r²SCAN+U+rVV10 run on BiCoGeO5 [P2_1/c], treated as non-magnetic finished: formation enthalpy = -1.45 eV atom⁻¹
DFT (r2SCAN) run on Ta4Mn [R-3m] finished: cell volume per atom = 16.5 Å^3/atom
derived from r²SCAN and from AFQMC on cohesion (with the RPA's size correction) run on AgBS2 [I-42d] finished: AFQMC cohesive energy density = 0.254 eV/Å³
DFT (r2SCAN) run on alpha-sodium vanadium trioxide finished: calculated smallest valence-to-conduction band separation at the same k-point = 3.65 eV; vs measured: band gap 3.1 eV (powder, 295 K, diffuse reflectance)
DFT (r2SCAN) run on CrAu7Bi [R3m] finished: formation enthalpy = -0.01 eV atom⁻¹
r²SCAN+U run on LiNiMnRuO6 [R3], (10-17) surface (remark: may be polar) finished: surface energy per unit area = 1.09 J m⁻²
DFT (r2SCAN) run on ZnIrMoS4 [Imm2] finished: density = 6.28 g cm⁻³, E_hull (compound itself excluded from the hull) = 146 meV per atom, E_coh = 4.40 eV atom⁻¹
a learned potential, on a structure that the potential relaxed and DFT didn't run on MnIrB [Amm2] finished: volume after relaxation with a machine-learning interatomic potential instead of DFT = 11.67 Å^3/atom, formation energy from a machine-learning potential on its own relaxed structure without DFT relaxation = -0.182 eV atom⁻¹, MLIP energy above competing phases (MLIP-relaxed structure, no DFT relaxation) = 168 meV per atom